Within MACE-MPA-0 (machine-learned potential), ordered Ta₁.₅Nb₀.₅Se₅ (Pm, no. 6) is found to have a V/N of 28.3 Å³ per atom.
Ag2AuCl3 (P-3m1) was studied in PET-OMAD-S (machine-learned potential), where its V/N equals 20.2 Å³ per atom.
Ag₂Sc (I4/mmm, no. 139) was studied in WC, where its V/N equals 18.1 Å³ per atom.
cubic BZO (+1.2% biaxial strain in the (110) plane) was studied in PET-MAD-S 1.6+D3(BJ) (machine-learned potential), where its V/N equals 15.0 Å³ per atom. As measured, unstrained BaZrO3 (Pm-3m) has a volume of 14.73 Å³/atom (diffraction).
Within rVV10, Pb₄C₃Ge (P3m1, no. 156) is found to have a V/N of 22.8 Å³ per atom.
Nb₃Si (I4̄, no. 82) (-1.5% biaxial strain in the (001) plane) was studied in DFT (PBE), where its V/N equals 16.8 Å³ per atom. As measured, unstrained Nb3Si (Pm-3m) has a volume of 18.79 Å³/atom (diffraction).
Ge3Hf3N8 (Pm) was studied in DFT (PBE), where its V/N equals 14.7 Å³ per atom.
Within DFT (PBE), B1 caesium bromide is found to have a V/N of 50.4 Å³ per atom.
SnZn₂GeO₆ (R3, no. 146) (+0.75% biaxial strain in the (0001) plane) was studied in rigid-ion Morse (force field), where its V/N equals 10.3 Å³ per atom.
Within PET-OMat-S (machine-learned potential), Zn₂HgMgTe₄ (Cm, no. 8) is found to have a V/N of 32.5 Å³ per atom.
TaWAs2 (Pmm2) (-1.2% biaxial strain in the (100) plane) was studied in r2SCAN meta-GGA, where its V/N equals 16.5 Å³ per atom.
Within MACE-MPA-0 (machine-learned potential), Nb₃TaC₃ (R3m, no. 160) (+0.5% biaxial strain in the (0001) plane) is found to have a V/N of 12.6 Å³ per atom.